DFT results

Mg5Zr3 [I4/mmm]
functional: vdW-DF2
density of states within about 0.2 eV of the Fermi level: 1.128 states/eV per atom

PtCu2Al [P2/m]
functional: PET-OMAD-S (machine-learned potential)
lowest optical phonon at the zone centre (negative if imaginary): 69.57 cm⁻¹

MgZn4O5 [I4/mmm]
functional: DFT (PBEsol)
calculated smallest direct gap: 2.397 eV
experiment: Zn0.8Mg0.2O (alloy, Fm-3m): smallest direct gap = 4.73 eV (film, abstract says band gap)

ZrTiSe2Te2 [P3m1]
functional: HSE06 hybrid DFT
remark: doubtful: it includes the strain energy of another functional's geometry
formation energy: -1.17 eV/atom

MgInAlSe4 [I-4]
functional: PET-OMat-S (machine-learned potential)
shear modulus (Hill average): 15.72 GPa
Young's modulus (Hill average): 39.86 GPa
elastic constant C11: 42.15 GPa
elastic constant C12: 17.23 GPa
elastic constant C13: 24.74 GPa
elastic constant C33: 40.57 GPa

Hf2InO [R3m]
functional: DFT-LDA
volume: 15.9 Å³/atom

Al2Ga2P2NSb [Pmm2]
functional: PET-OMAD-S (machine-learned potential)
volume: 18.8 Å³/atom

CaZrN2 [R-3m]
functional: r2SCAN meta-GGA
volume: 13.3 Å³/atom

Gd3HfO [P-4m2]
functional: DFT (PBEsol)
bulk modulus: 82 GPa

LaSc2O4I [P4/mmm]
functional: r2SCAN meta-GGA
volume: 17.2 Å³/atom

Ti2PtPd [P4/mmm]
functional: r2SCAN meta-GGA
density of states within about 0.2 eV of the Fermi level: 1.083 states/eV per atom
mean Fermi velocity: 3.831 10⁵ m/s
Drude plasma energy (mean over directions): 5.835 eV
Drude plasma energy (in the basal plane): 5.480 eV
Drude plasma energy (along c): 6.488 eV
resistivity times mean free path, ρλ (mean over directions): 6.731 10⁻¹⁶ Ω m²

BaTiP2O8 [P-3m1]
functional: DFT (PBEsol)
calculated smallest direct gap: 2.474 eV